DFT results

When Cs3CuTeS9 (Cmce, No. 64) is calculated with self-consistent phonons (a learned potential corrected by r2SCAN+rVV10, on DFT's structure as the potential relaxed it when warm), the SCPH atomic volume at 300 K using an r2SCAN-corrected potential is 30.04 Å^3/atom, the anharmonicity measure σ at 300 K from SCPH with an r2SCAN+rVV10-corrected potential is 0.29 and the anharmonicity score at 300 K for classical nuclei from SCPH with an r²SCAN-corrected ML potential is 0.29. Experimentally, Cs3CuTeS9 (Cmce) has a volume of 29.61 Å³/atom (diffraction).